{"compound": "2H-ScCuO2", "space_group": "P63/mmc", "lab value": "ScCuO2 (3-layer polytype, R-3m): optical gap 3.88 eV (powder, UV-vis absorption spectra)", "method": "HSE06 hybrid DFT", "computed direct band gap [eV]": 3.842}
{"compound": "(11-20) wurtzite CdSe surface", "system": "8.6 Å thick film", "lab value": "bulk CdSe (wurtzite, P63mc): band gap 1.75 eV (300 K)", "method": "r2SCAN meta-GGA", "computed direct band gap [eV]": 1.978}
{"compound": "1T-HfSe2", "system": "2D form, layer number N = 1", "lab value": "bulk HfSe2 (1T, P-3m1): smallest direct gap 2.02 eV (reflectivity)", "method": "DFT-LDA", "computed direct band gap [eV]": 1.328}
{"compound": "(110) chalcopyrite CuInSe2 surface", "system": "4.1 Å thick film", "lab value": "bulk CuInSe2 (chalcopyrite, I-42d): band gap 1.04 eV (300 K)", "method": "DFT (PBE)", "computed direct band gap [eV]": 1.383}
{"compound": "(11-20) Li3Sb surface", "space_group": "P63/mmc, hexagonal", "system": "9.1 Å thick film", "lab value": "Li3Sb (Fm-3m): smallest direct gap 3.1 eV (film, optical)", "method": "HSE06@PBE", "computed direct band gap [eV]": 1.216}
{"compound": "(100) GeSc2Te4 surface", "space_group": "I-4m2, tetragonal", "system": "8.9 Å thick film", "method": "DFT (PBE)", "computed direct band gap [eV]": 0.687}
{"compound": "ordered WSe1.5Te0.5", "space_group": "C2/m, monoclinic", "system": "2D form, 2-layer-thick film", "method": "HSE06@PBE", "computed direct band gap [eV]": 1.816}
{"compound": "InAs", "system": "(110) slab, thickness of about 9 Å, with substitution of the outermost As by Sb", "method": "DFT (PBE)", "computed direct band gap [eV]": 0.639}
{"compound": "(010) ordered Mg0.5Zn0.5O surface", "space_group": "C2/m, monoclinic", "system": "6.0 Å thick film", "lab value": "Mg0.5Zn0.5O (alloy, P63mc): band gap 4.5 eV (film)", "method": "DFT (PBEsol)", "computed direct band gap [eV]": 1.050}
{"compound": "PbTe", "system": "(010) slab, approximately 8 Å thick", "method": "HSEsol", "computed direct band gap [eV]": 0.934}
{"compound": "MgO", "space_group": "F-43m", "system": "(110) surface, 6.4 Å film", "lab value": "bulk MgO (Fm-3m): band gap 7.8 eV (direct)", "method": "HSE06@PBE", "computed direct band gap [eV]": 4.793}
{"compound": "GaAl3N4", "space_group": "P3m1", "lab value": "Al0.75Ga0.25N (alloy, wurtzite, P63mc): band gap 5.25 eV (film, 300 K, deep-UV photoluminescence)", "method": "DFT (PBEsol)", "computed direct band gap [eV]": 3.212}
{"compound": "ordered MoS0.5Se1.5", "space_group": "P2/m, monoclinic", "system": "2D form, 3-layer-thick film", "method": "vdW-DF-cx", "computed direct band gap [eV]": 1.252}
{"compound": "MgCdZnO3", "space_group": "Cm, monoclinic", "method": "HSE06@PBE", "computed direct band gap [eV]": 2.439}
{"compound": "(100) HfNbNO3 surface", "space_group": "P21, monoclinic", "system": "9.9 Å thick film", "method": "PBE0@PBE", "computed direct band gap [eV]": 4.810}
{"compound": "(0001) InGaO3 surface", "space_group": "R-3, rhombohedral", "system": "19.1 Å thick film", "lab value": "bulk InGaO3 (β-Ga2O3 type, C2/m): band gap 3.3 eV (approximate)", "method": "DFT (PBEsol)", "computed direct band gap [eV]": 1.464}